FeMnSi2 [P4/mmm] by PET-OMat-S (machine-learned potential) → elastic stiffness constant C44 108.5 GPa, Poisson's ratio (Hill) 0.299, vL (polycrystal) 7.412 km s⁻¹, polycrystalline transverse sound velocity 3.971 km s⁻¹, Debye temperature (elastic) 598.3 K
GaInCr8 [P4/m], +4.5% [110]/[001] shear strain by DFT-PBEsol → net magnetization 0.00 μB per atom
Mg2GeO4 [Cmc2_1] by DFT-r2SCAN → average volume per atom 9.4 Å^3/atom [measured: Mg2GeO4 (Fd-3m): volume 10.01 Å³/atom (diffraction)]
In2AlTeSe2 [Cm], -3% biaxial strain in the (001) plane by HSE06+D3 → calculated band gap 2.08 eV
TiCsI3 [P6_3/mmc] by DFT (LDA) → DOS near EF (about ±0.2 eV) 0.780 states/eV per atom, spin polarization P close to the Fermi level 82.26 %, maximum spin magnetic moment on a single atom 1.252 μ_B
TiNb3S4Se4 [P3m1], at 6 GPa by rVV10 → average volume per atom 19.5 Å^3/atom
Ni3Pd3Fe2 [Pmmm] by DFT-HSE06 (remark: doubtful: it includes the strain energy of another functional's geometry) → ΔHf -0.28 eV atom⁻¹
TiAl2O5 [Pnnm], (010) biaxial strain, ε∥ = +3%, ε⊥ = 0 by PET-MAD-S 1.6 (machine-learned potential) → energy difference ΔE with respect to the unstrained lattice 22.17 meV atom⁻¹, mean in-plane stress σ∥ (positive = tensile) 9.570 GPa
HgBe3S4 [P-43m] by DFT-PBEsol → K0 86 GPa
NiAs-type SnIr, at 6 GPa by DFT-r2SCAN → a 3.943 angstrom, unit cell dimension c 5.603 angstrom, density 13.69 g/cm³, avg. NN distance rNN 2.673 angstrom, minimum first-shell coordination distance d_min of Sn 2.673 angstrom, longest Sn bond length in the first coordination shell 2.673 angstrom [measured: SnIr (NiAs type, P63/mmc) at ambient pressure: a = 3.99 Å]
Au2GeS3 [Imm2] by MS-PBEl (remark: doubtful: it relaxed to a cell whose proportions differ from the given one's by over 8%) → DOS near EF (about ±0.2 eV) 0.158 states/eV per atom
Sn2NiPd4Au [Amm2] by DFT (LDA) (remark: doubtful: it includes the strain energy of another functional's geometry) → ΔHf -0.32 eV atom⁻¹